Computed values

As4 Si2 Sr3 (C2/c, #15) | r²SCAN+rVV10 | volume per atom 27 Å³ per atom [lab value: volume = 26.78 Å³/atom (diffraction)]
Zr2TcSi2 (P4/mbm) | r2SCAN | volume per atom 17 Å³ per atom
Ru1 Ti5 (P4/mmm, #123) | r2SCAN | volume per atom 16 Å³ per atom
Ni5 Sb1 Se2 (I4/mmm, #139), no spin | r²SCAN+rVV10 | volume per atom 15 Å³ per atom
pre-perovskite PbTiO3 (I4/m) | r2SCAN | volume per atom 15 Å³ per atom [lab value: volume = 14.65 Å³/atom (293 K, diffraction)]
La3PtI3 (I4132) | r²SCAN+rVV10 | volume per atom 36 Å³ per atom
MgAu2O4 (I41/amd) | r²SCAN+U+rVV10 | volume per atom 14 Å³ per atom
O3 Pr1 Sc1 (Pnma, #62) | HSE06 | volume per atom 13 Å³ per atom [lab value: volume = 13.01 Å³/atom (298 K, diffraction)]
Au1 Ca1 La1 Si3 (P6/mmm, #191) | r2SCAN | volume per atom 22 Å³ per atom
Cd16 O1 S16 (Cm, #8), no spin | r2SCAN | volume per atom 25 Å³ per atom
Ac (P6₃/mmc, #194), no spin | r2SCAN | volume per atom 46 Å³ per atom
CrTe5 (P2/m) | r²SCAN+rVV10 | volume per atom 29 Å³ per atom
Ba3 S4 Sn1 (Pm3̄m, #221) | r2SCAN | volume per atom 31 Å³ per atom
Mo2 Se3 Te1 (P2₁/m, #11) | r²SCAN+rVV10 | volume per atom 22 Å³ per atom
F1 N1 Zr1 (P2₁/c, #14) | HSE06 | volume per atom 13 Å³ per atom
MgHf3N4 (Cmmm) | r2SCAN | volume per atom 11 Å³ per atom
Ga4 Mg2 Y1 (Immm, #71) | r2SCAN | volume per atom 20 Å³ per atom
monoclinic BiScO₃ | r2SCAN | volume per atom 14 Å³ per atom [lab value: BiScO3 (C2): volume = 13.73 Å³/atom (diffraction)]
Mg2Pt5Ge (Pbam) | r2SCAN | volume per atom 15 Å³ per atom
Al1 Nb1 Ni1 (Amm2, #38) | r2SCAN | volume per atom 14 Å³ per atom
Co1 O5 Te2 (Pbcn, #60) | r²SCAN+U | volume per atom 15 Å³ per atom
As3 Ca3 Ga1 (Pnma, #62) | HSE06 | volume per atom 25 Å³ per atom
Mn1 Ni2 Te3 (P6₃/mmc, #194) | r²SCAN+rVV10 | volume per atom 20 Å³ per atom
beta-MoNi₄ | r2SCAN | volume per atom 11 Å³ per atom [lab value: volume = 11.66 Å³/atom (diffraction)]
Ir32 N1 (P4̄3m, #215), no spin | r2SCAN | volume per atom 14 Å³ per atom
Cu3 Er3 Sb4 (I4̄3d, #220) | r2SCAN | volume per atom 21 Å³ per atom
MgSbO2Cl (P21/m) | r²SCAN+rVV10 | volume per atom 16 Å³ per atom
B24 N1 Ni32 (C2, #5), no spin | r2SCAN | volume per atom 8 Å³ per atom
Ba8 Ca8 Cr1 F56 Mo7 (P1, #1) | r²SCAN+U | volume per atom 15 Å³ per atom
Ag4 Ga1 Mg3 (R3̄m, #166) | r2SCAN | volume per atom 17 Å³ per atom
Al1 La4 Li1 O8 (Cmmm, #65) | r2SCAN | volume per atom 13 Å³ per atom
N4 O2 Ti9 (P3̄c1, #165) | r2SCAN | volume per atom 11 Å³ per atom